Computed values

According to HSE12s, Hf₂ZnN (C2/m) has a volume of 15.6 Å³/atom. At the WC level, WNi₂ (P6/mmm) shows a volume of 12.1 Å³/atom. At the DFT-PBEsol level, In₂S₂Te (Cc) shows a volume of 29.6 Å³/atom. At the DFT-r2SCAN level, Nb₄AuSiC₂ (P-6m2) shows a volume of 14.5 Å³/atom. According to HSE12, L12 PtAu₃ has a volume of 16.9 Å³/atom. According to DFT-r2SCAN, In₅Sb₃Te₃ (Pmm2) has a volume of 36.7 Å³/atom. At the PET-OMat-S (machine-learned potential) level, NiAgCu2 (P2/m) shows a volume of 13.0 Å³/atom. At the DFT-PBEsol level, MgZnS₂ (I4₁/amd) shows a volume of 16.6 Å³/atom. According to DFT-PBEsol, K₂Li₂MgZnTe₄ (Cm) has a volume of 29.7 Å³/atom. At the MACE-MPA-0 (machine-learned potential) level, IrIn₂ (C2/m) ((001) biaxial strain, ε = +1.5%) shows a volume of 21.1 Å³/atom. According to DFT-HSE06, CaScCu2Ge2 (P-3m1) has a volume of 18.5 Å³/atom. At the PET-OMAD-S (machine-learned potential) level, Nb₃Ta₂Mo₂ (R-3m) shows a volume of 16.9 Å³/atom. According to DFT-HSE06, Y₂RuSi (Amm2) has a volume of 21.7 Å³/atom. According to PET-MAD-S 1.6 (machine-learned potential), beta-magnesium silver antimonide has a volume of 22.2 Å³/atom. Experiment gives MgAgSb (I-4c2) a volume of 22.27 Å³/atom (diffraction). According to DFT-PBEsol, Ga₂AlN₂Sb (Cm) has a volume of 15.3 Å³/atom. According to GFN1-xTB (tight binding), alpha-titanium (P6₃/mmc) ((10-10) biaxial strain, ε = +0.5%) has a volume of 18.4 Å³/atom. In experiments on unstrained Ti (P63/mmc), the volume is 17.66 Å³/atom (diffraction).